Calculated properties

Within DFT-r2SCAN, Ac₄N₂Se₃ (space group No. 12) is found to have a V/N of 29.7 Å3/atom.
Ba₂Zn₂SiPb (space group No. 38) was studied in DFT-PBEsol, where its V/N equals 28.9 Å3/atom.
Within DFT-HSE06, Pd₃AgAuSn (space group No. 6) is found to have an average DOS within approximately ±0.4 eV of the Fermi level of 0.244 states/eV per atom and a mixing energy relative to Pd₃Ag₂Sn and Pd₃Au₂Sn in the Cmmm structure of -4.830 meV atom⁻¹.
Cu₂CrS₄ (space group No. 121) (at 8 GPa) was studied in DFT (LDA) (remark: without LO-TO splitting), where its highest phonon wavenumber at q = 0 (without LO–TO splitting) equals 507 cm⁻¹.
Ba2OsBiO6 (space group R-3) (+0.75% uniaxial strain along [1-100]) was studied in DFT (LDA) (remark: not the ground state), where its largest atomic spin magnetic moment equals 1.783 μB.
Zr₂Nb₂Pd (space group No. 139) was studied in DFT-r2SCAN, where its average DOS within approximately ±0.2 eV of the Fermi level equals 0.873 states/eV per atom, its ħω_p (directional average) equals 4.689 eV, its in-plane Drude plasma frequency equals 5.072 eV, its Drude plasma energy ħω_p along the c axis equals 3.811 eV, its orientation-averaged ρλ product equals 10.11 10⁻¹⁶ Ω m² and its basal-plane ρλ equals 8.613 10⁻¹⁶ Ω m².
Within DFT-r2SCAN, SbAsN₆ (space group No. 146) (+0.5% uniaxial strain along [11-20]) is found to have a V/N of 11.8 Å3/atom.
Au3Sn (space group Pmmn) was studied in rev-vdW-DF2 (remark: doubtful: it includes the strain energy of another functional's geometry), where its ΔH_f equals -0.06 eV per atom.
Within DFT-PBEsol, GaAl₃P₂Sb₂ (space group No. 115) (-1% uniaxial strain along [001]) (remark: doubtful) is found to have an ε(0) of 13.4.
LiBaSb (space group No. 129) was studied in DFT (LDA) (remark: doubtful: the gap is so narrow that the bands may be inverted), where its hole conductivity effective mass (directional harmonic mean) equals 0.151 mₑ.
hexagonal magnesium diboride was studied in PET-MAD-S 1.6 (machine-learned potential), where its ΔH_f equals -0.20 eV per atom. When MgB2 (P6/mmm) is measured, the formation enthalpy is -51.5 kJ/mol (calorimetry).
Ta₅VSe₄ (space group No. 65) was studied in rVV10 (remark: doubtful), where its average DOS within approximately ±0.4 eV of the Fermi level equals 0.550 states/eV per atom.